First-principles data

r2SCAN+D3(BJ) predicts that germanium substituting for gallium (Ge_{Ga}) (site 2 of 4) in ordered GaSe0.5S0.5 [No. 187] (1-in-24 replacement) (remark: doubtful) has a calculated widest DOS gap near the Fermi level EF of 0.781 eV.
HSE06 gives sulfur substituting for phosphorus (S_{P}) (6-fold site) in AuRbCsP [No. 38] (1-in-8 replacement) a calculated widest DOS gap near the Fermi level EF of 1.210 eV and a calculated gap between the highest occupied and lowest unoccupied levels of 0.000 eV.
HISS gives Rh substituting for Ni in BaNiO3 [P63mc] (1 in 6) (remark: doubtful: the cell isn't fully relaxed) a calculated widest DOS gap near the Fermi level EF of 2.970 eV, a calculated gap between the highest occupied and lowest unoccupied levels of 2.970 eV, a total spin moment per cell of 1 μB and a maximum atom-resolved spin moment of 0.678 μB.
In experiments on undoped WO3 (P21/c), the band gap is 2.7 eV. HSE06 gives molybdenum substituting for tungsten (Mo_{W}) in WO3 [No. 57] (1-in-8 replacement) a calculated widest DOS gap near the Fermi level EF of 2.640 eV and a calculated gap between the highest occupied and lowest unoccupied levels of 2.640 eV.
HSE06 predicts that a neutral missing indium atom (V_{In}) (site 6 of 8) in ordered InP0.625As0.375 [No. 156] (48-site supercell) (remark: doubtful: the moment doesn't fit the electron count, so bands are partly filled on this k-mesh) has a calculated widest DOS gap near the Fermi level EF of 0.207 eV, a calculated gap between the highest occupied and lowest unoccupied levels of 0.000 eV, a total spin moment per cell of 2 μB and a maximum atom-resolved spin moment of 0.378 μB.
HSE06 gives bromine substituting for chlorine (Br_{Cl}) (site 2 of 3) in RbCl3 [No. 2] (1-in-18 replacement) a calculated widest DOS gap near the Fermi level EF of 3.869 eV and a calculated gap between the highest occupied and lowest unoccupied levels of 3.869 eV.
When undoped Ag2CdSiS4 (Pmn21) is measured, the band gap is 2.56 eV (powder, diffuse reflectance). HSE06 predicts that Ga substituting for Si in Ag2CdSiS4 [Pmn21] (1 in 4) has a calculated widest DOS gap near the Fermi level EF of 2.129 eV and a calculated gap between the highest occupied and lowest unoccupied levels of 0.000 eV.
HSE06 predicts that arsenic substituting for sulfur (As_{S}) (next to 2 Ag and 2 Pt) in AgPt2S4 [No. 10] (1-in-16 replacement) has a calculated widest DOS gap near the Fermi level EF of 0.686 eV, a calculated gap between the highest occupied and lowest unoccupied levels of 0.686 eV, a total spin moment per cell of 1 μB and a maximum atom-resolved spin moment of 0.365 μB.
HSE06 predicts that Tl2LiSbCl6 [No. 12] has a calculated widest DOS gap near the Fermi level EF of 3.795 eV and a calculated gap between the highest occupied and lowest unoccupied levels of 3.795 eV.
mBJ gives YMn3Al4O12 [Im-3] (remark: not the ground state) a calculated widest DOS gap near the Fermi level EF of 3.503 eV and a calculated gap between the highest occupied and lowest unoccupied levels of 3.503 eV.
Measurements on SnZnP2 (I-42d) find a band gap of 1.45 eV (298 K). DD-r2SCANH gives chalcopyrite SnZnP2 a calculated widest DOS gap near the Fermi level EF of 1.650 eV and a calculated gap between the highest occupied and lowest unoccupied levels of 1.650 eV.
rVV10 predicts that Bi substituting for S (site 2 of 2) in Ga3Se2S [P3m1] (1 in 6) has a calculated widest DOS gap near the Fermi level EF of 0.325 eV and a calculated gap between the highest occupied and lowest unoccupied levels of 0.000 eV.
When undoped TiZnO3 (R-3) is measured, the band gap is 3.1 eV. HSE06 predicts that beryllium substituting for zinc (Be_{Zn}) in ilmenite-type TiZnO3 (1-in-8 replacement) has a calculated widest DOS gap near the Fermi level EF of 4.686 eV and a calculated gap between the highest occupied and lowest unoccupied levels of 4.686 eV.
r2SCAN0 gives ordered Sn1.5Si1.5N4 [No. 5] a calculated widest DOS gap near the Fermi level EF of 3.811 eV and a calculated gap between the highest occupied and lowest unoccupied levels of 3.811 eV.
Experiment gives Al2BaO4 (P63) an optical gap of 6.5 eV (roughly, at 10 K, by ultraviolet excitation spectroscopy, on a powder). DD-r2SCANH gives Al2BaO4 [No. 182] a calculated widest DOS gap near the Fermi level EF of 7.422 eV and a calculated gap between the highest occupied and lowest unoccupied levels of 7.422 eV.
When undoped Pb3O4 (red lead, P42/mbc) is measured, the band gap is 2.14 eV. PBEsol gives Zn substituting for Pb (site 2 of 2) in Pb3O4 [Pbam] (1 in 12) a calculated widest DOS gap near the Fermi level EF of 1.092 eV and a calculated gap between the highest occupied and lowest unoccupied levels of 1.092 eV.